Calculated properties

formula	space group	system	theory	remark	result	expt.
Hf2ZrNbN4	I-4m2, #119	-	DFT-PBEsol	-	lattice constant a 4.486 Å; lattice constant c 8.969 Å; density 10.99 g/cm³; mean distance to the nearest neighbour 2.224 Å	-
TaNb2CN2	P3m1, #156	-	DFT-PBE	-	density of states within about 0.2 eV of the Fermi level 0.395 states/eV per atom	-
Pd2Ag3	P-3m1, #164	-	DFT-PBE	doubtful	density of states within about 0.2 eV of the Fermi level 0.366 states/eV per atom	-
NiCuAl3	P3m1, #156	-	DFT (r2SCAN)	-	volume 14.0 Å³ per atom	-
Pd	Fm-3m, #225	-	DFT-PBEsol	-	density of states within about 0.2 eV of the Fermi level 2.138 states/eV per atom; mean Fermi velocity 2.968 10⁵ m/s; Drude plasma energy (mean over directions) 7.462 eV; resistivity times mean free path, ρλ (mean over directions) 4.081 10⁻¹⁶ Ω m²	plasma energy = 5.46 eV (Drude fit by eye to infrared optical constants)
HfZrN2	P-6m2, #187	-	PET-MAD-S 1.6 (machine-learned potential)	-	shear modulus (Hill average) 172.8 GPa; Young's modulus (Hill average) 412.4 GPa; elastic constant C11 463.9 GPa; elastic constant C12 87.06 GPa; elastic constant C13 101.0 GPa; elastic constant C33 517.4 GPa	-
rock salt ZrC	Fm-3m, #225	-1.5% uniaxial strain along [110]	DFT (r2SCAN)	-	volume 13.0 Å³ per atom	unstrained ZrC (Fm-3m): volume = 12.98 Å³/atom (298 K, diffraction)
In2PAs	P3m1, #156	-	DFT-PBEsol	-	volume 26.8 Å³ per atom	-
ZrMoC2	P-6m2, #187	-	SCAN	-	density of states within about 0.2 eV of the Fermi level 0.161 states/eV per atom; mean Fermi velocity 4.823 10⁵ m/s	-
WMoIrCu	Pmm2, #25	-	DFT-PBEsol	-	lowest optical phonon at the zone centre (negative if imaginary) 102.5 cm⁻¹	-
Zr3MoAl2N2	P3m1, #156	-	DFT (LDA)	doubtful: it includes the strain energy of another functional's geometry	formation energy -1.21 eV per atom	-
BaAlSiH	P3m1, #156	-1.6% uniaxial strain along [0001]	DFT-PBEsol	-	transverse speed of sound in a polycrystal 3.266 km/s; elastic Debye temperature 394.3 K	-
SrBi2O6	P-31m, #162	-	DFT-PBEsol	without LO-TO splitting	highest zone-center phonon 559 cm⁻¹	-
gamma-CuBr	F-43m	-	DFT-PBEsol	-	bulk modulus 56 GPa	bulk modulus = 36.6 GPa (powder, high-pressure neutron diffraction)
2H-ZnS	-	-	DFT-PBEsol	-	bulk modulus 79 GPa	bulk modulus = 76.4 GPa (single crystal)
LaIn	Pm-3m, #221	on the lattice of YIn	DFT (LDA)	-	bulk modulus 105 GPa	-
BeZnS2	P3m1	-	DFT (LDA)	-	formation energy -1.01 eV per atom	-
GaBP2	P3m1, #156	+2% biaxial strain in the (0001) plane	GW (G0W0@PBE)	-	theoretical band gap 1.22 eV	-
NaPCO	R3m, #160	-	PBE0	-	theoretical smallest direct gap 4.834 eV	-
HfTi3Ni4Sn4	P-43m, #215	-	PET-OMAD-S (machine-learned potential)	-	bulk modulus 130 GPa	-
stishovite (SiO2)	P42/mnm	at 5 GPa	DFT-PBE	-	volume 7.9 Å³ per atom	SiO2 (P42/mnm) at ambient pressure: volume = 7.75 Å³/atom (diffraction)
TiNiGe	F-43m, #216	on the lattice of TiNiSb	WC	-	theoretical smallest direct gap 1.280 eV	-
rutile-type RuO2	-	+1% uniaxial strain along [001], other dimensions held	DFT (r2SCAN)	-	resistivity times mean free path, ρλ (along c) 16.38 10⁻¹⁶ Ω m²; energy relative to the unstrained cell 1.845 meV/atom; uniaxial stress, positive in tension 5.702 GPa	-
Na4ClF3	Pm-3m, #221	-	BLYP	-	volume 16.6 Å³ per atom	-
B2NP	Pmc2_1, #26	-	DFT-PBEsol	-	electron effective mass 0.37 electron masses	-
wurtzite AlN	P63mc	+2% uniaxial strain along [11-20]	PBE+D3(BJ)	-	hole mass (harmonic mean over directions) 0.660 m_e	-
ZnSiN2	P3m1, #156	-	PBE+D3(BJ)	-	bulk modulus 175 GPa	-
L12 ScAl3	-	-	DFT-PBEsol	-	bulk modulus 92 GPa	bulk modulus = 99 GPa (L1_2, 298 K)
TaN	P6_3mc, #186	-	MACE-MPA-0 (machine-learned potential)	doubtful: it relaxed to a cell whose proportions differ from the given one's by over 8%	formation energy -0.83 eV per atom	TaN (phase not stated): formation enthalpy = -252.4 kJ/mol (298 K)
SrZn2Sb2	P-3m1	+4.5% biaxial strain in the (0001) plane	DFT-PBE	-	theoretical band gap 0.00 eV	unstrained SrZn2Sb2 (P-3m1): band gap = 0.27 eV (polycrystal, thermal gap from the Seebeck maximum)
GaBAs2	R3m, #160	-0.75% biaxial strain in the (0001) plane	DFT (r2SCAN)	-	volume 17.9 Å³ per atom	-
Ti2CGe MAX phase	P63/mmc	-	AM05	-	density of states within about 0.2 eV of the Fermi level 0.395 states/eV per atom	-